Computed values

Eu3O14SrTa4 (No. 71) by PBE+U => volume 14.1 Å³ per atom
ordered Si0.5Ge0.5 (No. 51) by DFT (LDA) => volume 21.1 Å³ per atom
silica (No. 46) by DFT-PBEsol => volume 18.2 Å³ per atom [expt.: SiO2 (P3221): volume 12.56 Å³/atom (diffraction)]
Ca3Pb (No. 221), biaxially strained by +1% in the (110) plane by PET-OMat-S (machine-learned potential) => volume 33.6 Å³ per atom
lithium cobalt phosphate (No. 148) by rev-vdW-DF2 => volume 11.8 Å³ per atom [expt.: LiCoPO4 (Pnma): volume 10.15 Å³/atom (298 K, diffraction)]
La3Mg (Pm-3m) by DFT-PBEsol => volume 31.7 Å³ per atom
HfN2VW2 (No. 99) by DFT (LDA) => volume 11.7 Å³ per atom
Sn2TiSiO8 (Cmm2) by DFT-PBEsol => volume 10.6 Å³ per atom
chalcopyrite AgGaS2 (I-42d), at 4 GPa by DFT (LDA) => volume 19.7 Å³ per atom [expt.: AgGaS2 (I-42d) at ambient pressure: volume 21.30 Å³/atom (diffraction)]
Al2As2InP (No. 119) by PW91 => volume 24.3 Å³ per atom
MoS4Sn (No. 74) by SCAN => volume 22.3 Å³ per atom
RbBr (P63/mmc) by MACE-MPA-0 (machine-learned potential) => volume 53.1 Å³ per atom [expt.: RbBr (Fm-3m): volume 40.65 Å³/atom (diffraction)]